Calculated properties

Task: estimate the DFT-r2SCAN result for Ni1 P2 Ta5 in #46.
Answer: mean atomic volume 15.2 Å³/atom

Task: estimate the DFT-r2SCAN result for Ba2LaBiO6 in P21/c.
Answer: mean atomic volume 17.1 Å³/atom

Task: estimate the DFT-PBE result for C2 V1 W1 in #194.
Answer: mean atomic volume 9.7 Å³/atom

Q: What does rev-vdW-DF2 give for SiS2 in P3121?
A: The mean atomic volume is 21.2 Å³/atom.
As measured, SiS2 (I-42d) has a volume of 21.34 Å³/atom (diffraction).

Q: What does DFT-PBEsol give for Mg1 Ni1 Sb1 in #129?
A: The mean atomic volume is 18.0 Å³/atom.

Q: What does DFT-HSE06 give for Cs1 I3 Sc1 in #194?
A: The mean atomic volume is 42.2 Å³/atom.

Task: estimate the DFT-r2SCAN result for F6 Ge1 Pb1 in #166.
Answer: mean atomic volume 24.4 Å³/atom

Q: What does DFT-PBE give for Mg4 O5 Pd1 in #166?
A: The mean atomic volume is 10.2 Å³/atom.

Task: estimate the r2SCAN+D4 result for C3PN3 in R3c.
Answer: mean atomic volume 18.7 Å³/atom

Task: estimate the DFT-r2SCAN result for NiAs-type nickel monoantimonide.
Answer: mean atomic volume 17.1 Å³/atom
When it is measured, the volume is 17.28 Å³/atom (diffraction).

Q: What does DFT-PBE give for B2 C1 Ce1 in #166?
A: The mean atomic volume is 11.9 Å³/atom.
As measured, B2 C1 Ce1 (R-3m) has a volume of 11.85 Å³/atom (diffraction).

Task: estimate the HSEsol result for Nb1 S4 Tl3 in #215.
Answer: mean atomic volume 54.3 Å³/atom

Q: What does DFT-r2SCAN give for Cd1 Na1 O2 Rb1 in #15?
A: The mean atomic volume is 18.0 Å³/atom.

Task: estimate the DFT-PBE result for C3 Ti2 V1 in #139.
Answer: mean atomic volume 9.7 Å³/atom

Q: What does DFT-PBE give for K2BaOsO6 in P21/c?
A: The mean atomic volume is 17.2 Å³/atom.

Task: estimate the DFT-PBE result for Cs2Te (caesium telluride) in #136.
Answer: mean atomic volume 74.0 Å³/atom

Task: estimate the r2SCANh result for Cs2 F6 Mo1 Na1 in #225.
Answer: mean atomic volume 17.2 Å³/atom

Task: estimate the DFT-PBE result for As1 Ba1 Li2 Sb1 Zn1 in #12.
Answer: mean atomic volume 23.9 Å³/atom

Q: What does r2SCAN+rVV10 give for Ag2 Fe1 K1 O8 V2 in #164?
A: The mean atomic volume is 13.1 Å³/atom.

Task: estimate the DFT-r2SCAN result for B2 YAl.
Answer: mean atomic volume 23.4 Å³/atom

Q: What does DFT-r2SCAN give for O6 Sn2 Tc1 in #136?
A: The mean atomic volume is 11.8 Å³/atom.

Task: estimate the DFT-PBE result for Cr2SiO4 (chromous orthosilicate) in #70.
Answer: mean atomic volume 11.3 Å³/atom
In experiments on Cr2SiO4 (Fddd), the volume is 10.89 Å³/atom (diffraction).

Task: estimate the DFT-r2SCAN result for Ca5 F16 Ti3 in #166.
Answer: mean atomic volume 12.6 Å³/atom

Task: estimate the DFT-r2SCAN result for H1 Ir1 O2 in #31.
Answer: mean atomic volume 8.4 Å³/atom